With PBEsol, we obtain for YBa2Cu3O7 (#47) (remark: doubtful) an electronic density of states near the Fermi level (within about 0.4 eV) of 0.357 states/eV per atom.
With r2SCAN, we obtain for a neutral missing aluminum atom (v(Al)) (10-fold site) in ThFe4Al8 (#12) (26-atom cell, from the pure elements) a formation enthalpy of 2.3 eV.
Calculations on 1T-hafnium diselenide with SevenNet-l3i5+D3(BJ) (machine-learned potential) yield a cell volume per atom of 24 A^3/atom.
Calculations on substitutional bismuth on the silicon site (Bi(Si)) in cubic strontium disilicide (1 in 16) with PBE (remark: doubtful: it includes the strain energy of another functional's geometry) yield a substitutional energy of 0.8 eV.
Calculations on zirconium germanate (100) (#119) (7.6 Å film) with HSE06 yield an ionisation energy of 7.8 eV.
Calculations on LaBiAl2O6 (100) (#121) (10.7 Å film) with PBEsol yield a calculated minimum vertical band gap of 2.584 eV.
With HSE06@PBE, we obtain for a sheet of SnSiS2Se2 a calculated band gap of 0.8 eV.
Calculations on SnGeSi2O8 (#2) with SCAN (remark: doubtful: it includes the strain energy of another functional's geometry) yield an excess enthalpy over a mechanical mixture of P21/c GeSiO4 and P21/c SnSiO4 of 18.23 meV per atom.
With PBE+D3(BJ), we obtain for a free-standing 2D crystal of In2SeS (#160) (4 layers) an avg. NN distance rNN of 2.598 angstrom, a geometric thickness (center to center of the outermost atoms) of 29.78 angstrom and an avg. interlayer spacing of 8.169 angstrom.
With r2SCAN+rVV10, we obtain for TiCo2NiSi5 (Imm2) an electronic density of states near the Fermi level (within about 0.4 eV) of 0.360 states/eV per atom.
With r2SCAN, we obtain for CaAgAs (11-20) (#194) (8.8 Å film) a surface energy of 0.9 J/m2.
Calculations on the (11-20) surface of InAlSe3 (R3c) (10.0 Å film) with HSE06@PBE yield an ionisation energy of 6.3 eV.
With r2SCAN+rVV10, we obtain for substitutional bromine on the sulfur site (Br(S)) in 2H-tungsten disulfide (#194) (under +2.4% of biaxial strain in the (0001) plane, 1 in 16) a calculated widest band gap in the vicinity of the Fermi level of 0.559 eV and a calculated occupied-unoccupied gap of 0.000 eV. Experimentally, undoped WS2 (2H, P63/mmc) has a band gap of 1.4 eV (bulk, indirect).
Calculations on rutile vanadium dioxide (100) (#136) (6.8 Å film) with PBEsol yield a magnetic moment per atom of 0.3 μB/atom.
With LDA, we obtain for aluminum antimonide (110) (17.6 Å film) a CBM depth below vacuum of 4.3 eV. Experiment gives it an electron affinity of 3.65 eV (single crystal, (110) face, photoelectric threshold minus gap).
Calculations on the (11-20) surface of GeSi5 (P3m1) (7.8 Å film, hydrogen-capped) with PW91 yield a calculated minimum vertical band gap of 1.263 eV.
Calculations on MnFe2Co (110) (#99) (6.0 Å film) with PBE yield a surface energy of 2.6 J/m2.
Calculations on NiAgIn4 (100) (#97) (10.0 Å film) with PBEsol yield a calculated band gap of 0.0 eV.
With PBE0@PBE, we obtain for GeSiO4 (110) (#20) (5.0 Å film) a calculated band gap of 7.1 eV.
Calculations on PVO4 (100) (#82) (5.2 Å film) with PBE yield a largest atomic spin magnetic moment of 1.435 μ_B.
With PBEsol, we obtain for a neutral missing aluminum atom (v(Al)) (next to 1 As and 3 P) in Al2PAs (#160) (under -1% of biaxial strain in the (0001) plane ({111} on the underlying cubic axes), 28-atom cell) a mean radial displacement of the defect's first coordination shell (positive outward) of -0.175 angstrom and a largest displacement of a host atom of 0.347 angstrom.
Calculations on HgZn4Se3Te2 (11-20) (#160) (6.2 Å film) with LDA yield a CBM depth below vacuum of 3.9 eV.
With r2SCAN+SOC, we obtain for silver (111) (7.0 Å film) a workfunction of 4.4 eV. Measurements on it find a work function of 4.6 eV (fcc, (111) face, 300 K, UPS secondary electron cutoff).
With PBE, we obtain for β-tin nitride (0001) (3.5 Å film) a calculated band gap of 1.1 eV. Experimentally, bulk Sn3N4 (γ, spinel, Fd-3m) has a band gap of 1.55 eV.